Computed values

1. Mo₃Al₈ (C2/m, #12), tungsten on the molybdenum site (W_Mo) (11-fold site), on 1 of 9 sublattice sites: r2SCAN lattice constant a 9.166 Å, lattice constant b 3.636 Å, lattice constant c 10.02 Å, mean distance from the doped site to its 11 nearest neighbours 2.744 Å, change in volume per atom -0.003 %
2. Zr₈Ga₄CN₃ (P3̄m1, #164): r2SCAN lattice constant a 3.287 Å, lattice constant c 27.91 Å
3. Ba₂CdB₂O₆, (100)-oriented slab, thickness: approx. 8 Å: PBEsol lattice constant a 5.335 Å, lattice constant b 6.521 Å, mean distance to the nearest neighbour 1.707 Å, height between the outermost atoms 7.991 Å
4. In5Ga3Se8 (Pm): r2SCAN+D3(BJ) lattice constant a 6.792 Å, lattice constant b 3.911 Å, lattice constant c 16.61 Å
5. MoMnFeGa (F4̄3m, #216): PBEsol lattice constant a 5.792 Å, density 9.448 g/cm³, mean distance to the nearest neighbour 2.508 Å, shortest distance between two atoms 2.508 Å
6. Cs2Pt3Se4 (Fmmm), Br substituting for Se, 1 in 16: r2SCAN lattice constant a 6.669 Å, lattice constant b 11.41 Å, lattice constant c 14.31 Å, mean distance from the doped site to its 3 nearest neighbours 2.926 Å, change in volume per atom 1.071 %
7. Pt₂In₃ (P3̄m1, #164), molybdenum on the indium site (Mo_In) (6-fold site), on 1 of 18 sublattice sites: r2SCAN lattice constant a 4.569 Å, lattice constant c 5.554 Å, mean distance from the doped site to its 6 nearest neighbours 2.813 Å, change in volume per atom -0.167 %
8. KBiO2 (C2/c): r2SCAN lattice constant a 7.855 Å, lattice constant b 7.960 Å, lattice constant c 5.967 Å [observed: a = 7.831, b = 7.909, c = 5.969 Å (single crystal, single-crystal diffraction, on the paper's own axes)]
9. famatinite Cu₃SbS₄, tantalum on the copper site (Ta_Cu) (site 1 of 2), on 1 of 12 sublattice sites: r2SCAN lattice constant a 5.508 Å, lattice constant c 10.62 Å, mean distance from the doped site to its 4 nearest neighbours 2.287 Å, change in volume per atom 3.999 %
10. pyrite-type SiN₂, cobalt on the silicon site (Co_Si), on 1 of 16 sublattice sites: HSE06 lattice constant a 4.426 Å, mean distance from the doped site to its 6 nearest neighbours 1.912 Å, change in volume per atom 0.352 %
11. AgSnInSe₃ (Cmcm, #63), germanium on the tin site (Ge_Sn), on 1 of 6 sublattice sites: r2SCAN lattice constant a 3.935 Å, lattice constant b 14.15 Å, lattice constant c 10.94 Å, mean distance from the doped site to its 6 nearest neighbours 2.803 Å, change in volume per atom -1.016 %
12. BaCoP₂O₇ (P1̄, #2), silicon on the phosphorus site (Si_P) (site 1 of 2), on 1 of 12 sublattice sites: r2SCAN lattice constant a 5.300 Å, lattice constant b 7.355 Å, lattice constant c 7.615 Å, mean distance from the doped site to its 4 nearest neighbours 1.635 Å, change in volume per atom -0.088 %